First-principles data

Q: What does r2SCAN+D3(BJ) give for Lu3InS6 [R3]?
A: The average ε∞ is 6.271, the polarization-averaged long-wavelength refractive index is 2.504 and the birefringence Δn (ne − no) is -0.017.

Task: estimate the PBEsol result for ScRhNiZn [F-43m, #216].
Answer: B0 156 GPa

Q: What does PET-OMat-S (machine-learned potential) give for In3Ga2AlN6 [Pmm2, #25]?
A: The B0 is 143 GPa.

Q: What does LDA (VWN) give for BaNiBr6 [R-3m, #166]?
A: The calculated Eg is 0.00 eV.

Q: What does AM05 give for ScAlN2 [Pmmn] (-1.5% uniaxial strain along [100])?
A: The average volume per atom is 9.7 Å³ per atom.

Q: What does HSE06 give for KSbS2 [C2/c, #15]?
A: The calculated Eg is 2.29 eV.
In experiments on it, the band gap is 1.67 eV (polycrystal, 300 K, database entry flagged as not calculated).

Task: estimate the HISS result for In3AlAsSb3 [R3m].
Answer: calculated direct band gap 0.511 eV and hole effective mass (harmonic mean over directions) 0.114 mₑ

Task: estimate the LDA result for NaHgSbS4 [I-4] (remark: without LO-TO splitting).
Answer: top zone-centre optical mode 363 cm-1

Task: estimate the HSE12s result for K2PtF6 [Fm-3m].
Answer: calculated direct band gap 5.551 eV

Task: estimate the vdW-DF2 result for Mg2Cd3ZnO6 [C2] (remark: doubtful: it includes the strain energy of another functional's geometry).
Answer: E_f -1.82 eV/atom

Task: estimate the HSE06 result for CuAl [Pnma, #62] (remark: doubtful).
Answer: density of states within about 0.2 eV of the Fermi energy 0.198 states/eV per atom

Q: What does HSE06 give for HgPb2Br4 [C2/m]?
A: The CBM effective mass is 0.25 mₑ.

Q: What does HSEsol give for CaNb2Pt2 [I4/mmm, #139] (remark: without LO-TO splitting)?
A: The top zone-centre optical mode is 216 cm-1.

Q: What does PBEsol give for CuAu-type CuInSe2?
A: The lowest optical-branch frequency at the BZ center (negative for an imaginary mode) is 50.45 cm-1, the Tr(κL)/3 at 300 K is 8.460 W m⁻¹ K⁻¹, the κL perpendicular to c at 300 K is 8.819 W m⁻¹ K⁻¹ and the average κL at 300 K (isotopically pure) is 8.541 W m⁻¹ K⁻¹.
In the lab, CuInSe2 (I-42d) shows a thermal conductivity of 3.7 W/(m K) (298 K) and a thermal conductivity of 0.086 W/(cm K), or 8.6 W/(m K) (273 K).

Q: What does PET-OMAD-S (machine-learned potential) give for SnCd4Se2Te3 [R3m, #160]?
A: The average volume per atom is 25.7 Å³ per atom.

Task: estimate the PBEsol result for ordered AgCl0.75Br0.25 [I-42m, #121] (under uniaxial strain of -0.75% in the [001] direction) (remark: doubtful).
Answer: average ε∞ 4.418 and polarization-averaged long-wavelength refractive index 2.102

Q: What does M06-SX give for antiperovskite Sc3AlC [Pm-3m]?
A: The calculated Eg is 0.00 eV.

Q: What does HSE06 give for Ca2RhAuN [P4/mmm, #123]?
A: The B0 is 85 GPa.

Q: What does r2SCAN give for ordered LaMn2Al1.5Ga0.5C [I4mm, #107] (remark: doubtful: the reference from which the result counts may be unsound)?
A: The ΔE_mix vs. P4/mmm LaMn2Al2C and P4/mmm LaMn2Ga2C is -27.12 meV/atom.

Q: What does optPBE-vdW give for hexagonal beta-CuCNS (-0.5% (10-10) biaxial strain)?
A: The calculated Eg is 2.12 eV.
Measurements on unstrained CuCNS (P63mc) find a band gap of 3.6 eV.

Task: estimate the PBEsol result for In3BP3As [R3m, #160].
Answer: calculated Eg 0.00 eV

Q: What does HSE06 give for ordered Mg0.4Hg0.2Zn0.4S [I-4m2, #119] (external pressure of 1.5 GPa)?
A: The calculated direct band gap is 2.647 eV.

Q: What does PBEsol give for IrPt [R-3m, #166]?
A: The average volume per atom is 14.5 Å³ per atom.

Task: estimate the PBEsol result for RhPt2Ge2 [P-3m1, #164].
Answer: density of states within about 0.2 eV of the Fermi energy 0.560 states/eV per atom

Task: estimate the GW (G₀W₀@PBEsol) result for In4Al3P6Sb [Cm, #8] (+1.5% [001]/[010] shear strain).
Answer: calculated Eg 1.68 eV

Q: What does r2SCAN give for Sr2CaWO6 [C2/m, #12]?
A: The CBM effective mass is 1.01 mₑ.

Task: estimate the r2SCAN result for PtGe2 [Pnnm].
Answer: average volume per atom 17.7 Å³ per atom
As measured, PtGe2 (Pnnm) has a volume of 17.39 Å³/atom (diffraction).

Task: estimate the PBEsol result for Ti5Ga [Cmmm, #65] (uniaxial ε_[001] = +3%, ε⊥ = 0).
Answer: density of states within about 0.2 eV of the Fermi energy 1.316 states/eV per atom, E_strained − E_unstrained 7.027 meV/atom and axial stress under uniaxial loading (tensile positive) 4.396 GPa

Task: estimate the PBEsol result for Ga4N3Sb [Pm, #6].
Answer: lowest optical-branch frequency at the BZ center (negative for an imaginary mode) 75.88 cm-1

Q: What does PBEsol give for Sr4O2SBr2 [C2/m, #12]?
A: The lowest optical-branch frequency at the BZ center (negative for an imaginary mode) is 34.01 cm-1, the average ε∞ is 3.733 and the polarization-averaged long-wavelength refractive index is 1.932.

Q: What does LAK give for Ti2TaMo3 [P2/m, #10]?
A: The density of states within about 0.2 eV of the Fermi energy is 1.083 states/eV per atom.

Q: What does PBEsol give for Ti2PdIn [P4/mmm, #123]?
A: The average volume per atom is 16.6 Å³ per atom.